PPdRu in F4̄3m, no. 216, (110)-oriented surface, slab thickness = 9.8 Å by DFT-r2SCAN → density of states within about 0.2 eV of the Fermi level 0.506 states/eV per atom
ruthenium in R3̄m, no. 166 by WC → density of states within about 0.2 eV of the Fermi level 0.865 states/eV per atom, mean Fermi velocity 5.412 10⁵ m/s
Fe2NiP in P1 by DFT-r2SCAN → density of states within about 0.4 eV of the Fermi level 0.617 states/eV per atom, spin polarisation near the Fermi level -46.88 %, largest spin moment on one atom 2.747 μB
CSi₉Sn₂ in P3m1, no. 156, Co dopant on a Si site (site 6 of 9), on 1 of 27 sublattice sites by DFT-r2SCAN → lattice constant a 3.830 Å, lattice constant c 19.15 Å, mean distance from the doped site to its 4 nearest neighbours 2.200 Å, change in volume per atom -1.053 %
AgCsS₃Te in P2₁/c, no. 14, Sb dopant on a S site (site 3 of 3), on 1 of 12 sublattice sites by PBEsol+D3(BJ) (remark: doubtful: it includes the strain energy of another functional's geometry) → substitution energy 2.24 eV
CoH₆K₂Mg in P3̄m1, no. 164, (112̄0)-oriented surface, slab thickness = 5.7 Å by DFT (LDA) → density of states within about 0.2 eV of the Fermi level 0.451 states/eV per atom
Hf5Ta2C7 in P-1, neutral Ta-on-Hf antisite (site 2 of 3), 28-atom cell by DFT-r2SCAN → mean outward shift of the defect site's first shell of neighbours -0.037 Å, largest shift of a host atom 0.045 Å
CLiO₂ in P2₁/c, no. 14 by DFT-PBEsol → lattice constant a 3.990 Å, lattice constant b 4.761 Å, lattice constant c 9.845 Å [experiment: a = 3.4 Å (diffraction, on the paper's own axes)]
HgPb₃Sn₂Te₆ in Pm, no. 6, As dopant on a Te site (next to 5 Pb and 1 Sn), on 1 of 12 sublattice sites by DFT-PBEsol → substitution energy 0.88 eV
TaTi in P4/mmm, no. 123, (110)-oriented surface, slab thickness = 8.2 Å by DFT-r2SCAN → density of states within about 0.2 eV of the Fermi level 1.131 states/eV per atom
AlAu in Cmcm, no. 63, Ga dopant on an Al site, on 1 of 12 sublattice sites by DFT-HSE06 → substitution energy 0.43 eV
AlMg₅Pt₆ in Immm, no. 71, Ni dopant on a Pt site (13-fold site), on 1 of 12 sublattice sites by rev-vdW-DF2 → density of states within about 0.4 eV of the Fermi level 0.248 states/eV per atom
C15 Ni₂Sc, Zr dopant on a Sc site, on 1 of 8 sublattice sites by MACE-MPA-0 (machine-learned potential) → substitution energy 0.20 eV
Ba₅Pd₂Sn in Fmmm, no. 69, neutral H interstitial defect, 32-atom supercell, elemental reference states by DFT-r2SCAN (remark: doubtful) → formation energy -1.10 eV
ordered Ta₀.₅Nb₁.₅Ru in Amm2, no. 38 by optB86b-vdW (remark: doubtful: the average over energy may be far from the value at the Fermi level itself, and can even change the other way) → density of states within about 0.4 eV of the Fermi level 0.884 states/eV per atom
Fe₅RuSi₃Ti₃ in Imm2, no. 44 by DFT-HSE06 → formation energy -0.45 eV/atom
Cd₂S₃Se₃Zn₄ in P3m1, no. 156, neutral native Zn interstitial, supercell of 48 atoms by DFT-PBEsol (remark: doubtful) → net spin moment of the cell 0.220 μB, largest spin moment on one atom 0.060 μB
Cd₃HgTe₆Zn₂ in P1, no. 1, neutral Te vacancy (site 2 of 6), supercell of 36 atoms by DD-PBE0 → calculated widest gap near the Fermi level 1.240 eV, calculated gap between filled and empty levels 1.240 eV
A15 AlMo₃ by DFT (LDA) → density of states within about 0.4 eV of the Fermi level 0.447 states/eV per atom
La₃Pd₁₂Sc in P4/mmm, no. 123, neutral native La interstitial, supercell of 32 atoms by DFT-PBEsol → density of states within about 0.4 eV of the Fermi level 0.282 states/eV per atom
Ni₂Pd₅ in I4/mmm, no. 139 by SevenNet-0 (machine-learned potential) → formation energy 0.02 eV/atom
hcp Ag in P63/mmc, (10-11) surface, 10.9 Å film by BEEF-vdW (remark: doubtful: it includes the strain energy of another functional's geometry) → surface energy 0.78 J/m2 [experiment: Ag (Fm-3m): mean surface energy = 1.14 J/m² (crystal-vapor)]
AlNb₂TaV₂ in C2/m, no. 12 by WC (remark: doubtful: it includes the strain energy of another functional's geometry) → energy of mixing from Nb2V3Al and Nb2Ta3Al in the R-3m structure -2.948 meV/atom
neptunium diantimonide in Cmce, no. 64, (110)-oriented surface, slab thickness = 4.3 Å by DFT-r2SCAN → magnetic moment 1.33 μB/atom
2H-niobium disulfide in P6₃/mmc, no. 194, Cl dopant on a S site, on 1 of 16 sublattice sites by r2SCAN+D3(BJ) → substitution energy -0.90 eV
Fe₄TaZn in F4̄3m, no. 216, neutral Ta vacancy, supercell of 24 atoms by r2SCAN+rVV10 → density of states within about 0.4 eV of the Fermi level 0.663 states/eV per atom, spin polarisation near the Fermi level -18.73 %, net spin moment of the cell 32.41 μB, largest spin moment on one atom 2.373 μB
HgLiTe₂Tl in C2/m, no. 12, (110)-oriented surface, slab thickness = 8.6 Å by HISS (remark: doubtful: it includes the strain energy of another functional's geometry) → surface energy 0.24 J/m2
AlMgPt₂ in I4/mmm, no. 139, (100)-oriented surface, slab thickness = 10.2 Å by DFT-r2SCAN → surface energy 1.53 J/m2
Ag₁₂Sb₃Sn in Fmm2, no. 42 by GAM (remark: doubtful: it includes the strain energy of another functional's geometry) → formation energy 0.01 eV/atom
pyrite-type iron ditelluride in Pa3̄, no. 205, (001)-oriented surface, slab thickness = 15.4 Å by DFT-r2SCAN → surface energy 0.75 J/m2
GaB2P3 in Imm2, (100) surface, 6.7 Å film by DFT-PBEsol → surface energy 1.27 J/m2
TiV2Mo, (110) film, about 9 Å thick, with Ta for the outermost Ti by HISS → work function 4.97 eV